Crystal; Space group; Case; Method; Remark; Result; measured
Ce₂RuAlO₆ (cerium ruthenium aluminum oxide); P4/mmm; at 10 GPa; DFT (PBEsol); -; "spin polarization P close to the Fermi level 81.64 %; largest on-site spin moment 0.774 μB"; -
MnAuSb; P4/nmm; on the lattice of LiAuSb; DFT-LDA; -; "spin polarization P close to the Fermi level -31.02 %; largest on-site spin moment 3.103 μB"; unstrained MnAuSb (F-43m): ordered moment 4.2 μB (for Mn)
Ba₂SiVS₆; P-3m1; -; DFT (PBEsol); doubtful; "spin polarization P close to the Fermi level 97.28 %; largest on-site spin moment 0.978 μB"; -
As₂FeAlSe₆; R3m; -; DFT (PBEsol); doubtful; "spin polarization P close to the Fermi level -21.83 %; largest on-site spin moment 2.378 μB"; -
Ba₂VRuO₆ (barium vanadium ruthenium oxide); P4/mmm; -; DFT (PBEsol); doubtful; spin polarization P close to the Fermi level 7.67 %; -
intermetallic Ti₄Co₅Ni; P4/mmm; -; r2SCAN+rVV10; -; spin polarization P close to the Fermi level -19.20 %; -
Ta₅Cr₃Al₂C₆ (tantalum chromium aluminum carbide); P3m1; -; DFT (PBE); -; "spin polarization P close to the Fermi level 39.66 %; largest on-site spin moment 1.803 μB"; -
FeBiSbTe₄; -; 2D sheet; DFT (PBE); doubtful; spin polarization P close to the Fermi level -70.55 %; -
GdRh; Pm-3m; at 4 GPa; r2SCAN meta-GGA; -; "spin polarization P close to the Fermi level -0.03 %; largest on-site spin moment 6.852 μB"; -
intermetallic CoPt; Pm-3m; at 6 GPa; DFT (PBEsol); doubtful; spin polarization P close to the Fermi level -84.84 %; -
ErSi2; P6/mmm; -2% uniaxial strain along [0001]; DFT (PBEsol); -; "spin polarization P close to the Fermi level -84.04 %; largest on-site spin moment 2.407 μB; σ (uniaxial, tension positive) -2.205 GPa"; -
Fe₃GaP (iron gallium phosphide); Pm-3m; -; DFT (PBEsol); -; "spin polarization P close to the Fermi level -25.75 %; largest on-site spin moment 1.836 μB"; -
Na₂VF₆ (sodium vanadium fluoride); P-3m1; -; PBE+D3(BJ); -; "spin polarization P close to the Fermi level 100 %; largest on-site spin moment 0.962 μB"; -
Ge₂V₂Te₅; P-3m1; -; DFT-LDA; -; "spin polarization P close to the Fermi level 95.75 %; largest on-site spin moment 1.902 μB"; -
intermetallic Mg₂LaCo₉; R-3m; -; DFT (PBE); doubtful; "spin polarization P close to the Fermi level -64.54 %; largest on-site spin moment 1.526 μB"; -
Hf₂Ru₂VN₅ (hafnium ruthenium vanadium nitride); I4/mmm; -; DFT (PBEsol); -; spin polarization P close to the Fermi level 25.18 %; -